DFT results

When MgGa (I41/a) is measured, the formation enthalpy is -21.07 kJ/mol (derived from measured fusion and liquid mixing enthalpies, fusion and mixing calorimetry). We ran DFT-PBE on MgGa (I41/a) and found that its E_form is -0.15 eV atom⁻¹.
When W3Ir7Cu10 (P4/mmm) (no spin) is calculated with DFT-PBE, the density is 15.59 g/cm³, the crystal binding energy relative to isolated atoms is 5.65 eV atom⁻¹ and the DOS at the Fermi level is 0.60 per eV per atom.
When Rb₂Na₃(N₃)₅ (C2/m, #12) is calculated with DFT-r2SCAN, the net magnetic moment μ is 0.00 μ_B/atom.
We ran DFT-HSE06 on telluronevskite (Bi3TeSe2) (P-3m1) and found that its calculated VBM–CBM gap is 0.00 eV.
When LaNi₂H₇ (lanthanum nickel hydride) (Amm2, #38) is calculated with DFT-r2SCAN, the density is 5.64 g/cm³, the E_compound − E_competing phases is 90 meV/atom, the crystal binding energy relative to isolated atoms is 3.29 eV atom⁻¹ and the DOS at the Fermi level is 0.12 per eV per atom.
When BaThTi₂O₆ (barium thorium titanium oxide) (Pmc2₁, #26) (double counting: following, kelvin: 600) is calculated with PBEsol+DMFT at 600 K, the minimum of the magnetic-ion character at the VBM and at the CBM (DMFT, 0 if gapless or if the gap is set by a wide band) is 0.0 %.
When YPaPt2 (Fm-3m) is calculated with DFT-r2SCAN, the density is 13.66 g/cm³, the E_compound − E_competing phases is 257 meV/atom, the crystal binding energy relative to isolated atoms is 6.42 eV atom⁻¹ and the DOS at the Fermi level is 1.18 per eV per atom.
We ran r²SCAN0 on CsBaCl3 (I4/mcm) and found that its E_form is -2.67 eV atom⁻¹.
We ran r²SCAN+D4 on GePH₆Cl (R3m, #160) and found that its density is 1.65 g/cm³ and its E_compound − E_competing phases is 71 meV/atom.
When tetragonal RbCrF₃ perovskite (I4/mcm, #140) is calculated with r²SCAN+U, the density is 4.21 g/cm³ and the E_compound − E_competing phases is 34 meV/atom.
We ran r²SCAN+U on Hg2SiO4 (I41/a) and found that its calculated Eg^dir is 3.28 eV.
We ran DFT-r2SCAN on SrCaEuO₃ (strontium calcium europium oxide) (C2/c, #15) and found that its calculated VBM–CBM gap is 0.00 eV.
When LaCuO₃ (lanthanum copper oxide) (Pm-3m, #221) is calculated with DFT-HSE06, the E_form is -1.98 eV atom⁻¹.
When the Pt-Mn-Ga compound Pt₂MnGa (I4/mmm, #139) (transition: Curie) is calculated with r²SCAN linear response, mean field, the linear-response mean-field estimate of the Curie point is 495 K.
We ran rev-vdW-DF2 on AgInI₂ (silver indium iodide) (I4/mcm, #140) and found that its volume is 32.9 Å³/atom.
When AgSbTe2 (alloy, Fm-3m) is measured, the band gap is 0.38 eV (infrared diffuse reflectance edge). We ran HSEsol on L11 silver antimony telluride and found that its calculated VBM–CBM gap is 0.00 eV.
We ran DFT-PBE on the Fe-Zn compound FeZn (P4/mmm, #123) and found that its net magnetic moment μ is 1.17 μ_B/atom.
When BiAsO4 (P3121) is calculated with DFT-PBE, the calculated VBM–CBM gap is 3.61 eV.
We ran DFT-r2SCAN on CsCl-type scandium antimonide and found that its net magnetic moment μ is 0.00 μ_B/atom.
We ran r²SCAN+U+rVV10 on Co2(PO4)F (C2/c) and found that its calculated Eg^dir is 3.21 eV.
When YBiO₂I₂ (P4mm, #99) (gap: HSE06, wavelength: 775, thickness: 500) is calculated with r²SCAN with independent particles and HSE06's gap, where absorption reaches 1 per μm (remark: by direct transitions alone, 0.49 eV above the indirect gap), the photon energy at which the absorption coefficient reaches 1 μm⁻¹ is 3.13 eV.
When RbK₃Pt₂C₄ (rubidium potassium platinum carbide) (P3m1, #156) is calculated with r²SCAN+rVV10, the modulus of rigidity (G) is 19 GPa and the modulus of elasticity in tension is 51 GPa.
We ran DFT-r2SCAN on Ba₃TiTc₂O₉ (barium titanium technetium oxide) (P4/mmm, #123) and found that its density is 6.82 g/cm³, its E_compound − E_competing phases is 2 meV/atom and its crystal binding energy relative to isolated atoms is 6.00 eV atom⁻¹.
We ran DFT-r2SCAN on Ba₃CuPdO₅ (barium copper palladium oxide) (Imma, #74) and found that its maximum on-site magnetic moment is 0.48 μB, its μ0M is 0.00 T and its energy of the lowest non-ferromagnetic order relative to the ferromagnetic state is -71 meV per magnetic atom.
We ran DFT-PBE on RbVF₃ (rubidium vanadium fluoride) (P6₃/mmc, #194) and found that its calculated VBM–CBM gap is 1.39 eV.
We ran DFT-r2SCAN on the Zr-Os-Ir-Ga compound ZrOsIrGa (F-43m, #216) and found that its E_form is -0.60 eV atom⁻¹.
In the lab, Fe0.2Co0.8 (alloy) shows a saturation moment per atom of 1.95 μB. We ran DFT-r2SCAN on the Fe-Co compound FeCo₄ (P6₃/mmc, #194) and found that its net magnetic moment μ is 2.01 μ_B/atom.
We ran DFT-r2SCAN on tetragonal Na₂ZnSnS₄ and found that its net magnetic moment μ is 0.00 μ_B/atom.
We ran a study of an altermagnet's splitting in HSE06 (with r²SCAN+rVV10's k-mesh correction) on Tl₂Cu₂MgO₄ (thallium copper magnesium oxide) (I4/mmm, #139) (remark: from a coarse k-mesh) and found that its mean AM spin splitting at the HSE06 level is 0.012 eV.
When Cs₂Ag₃HfF₁₂ (cesium silver hafnium fluoride) (R-3m, #166) is calculated with DFT-r2SCAN, the maximum on-site magnetic moment is 0.53 μB, the μ0M is 0.03 T and the energy of the lowest non-ferromagnetic order relative to the ferromagnetic state is -89 meV per magnetic atom.
When LiNiS₂ (lithium nickel sulfide) (I-42d, #122) is calculated with DFT-r2SCAN, the calculated VBM–CBM gap is 0.40 eV.
Experiment gives NiS (R3m) a volume of 13.96 Å³/atom (diffraction). When nickel(II) sulfide (NiS) (Fm-3m, #225) is calculated with r²SCAN+rVV10, the volume is 13.9 Å³/atom.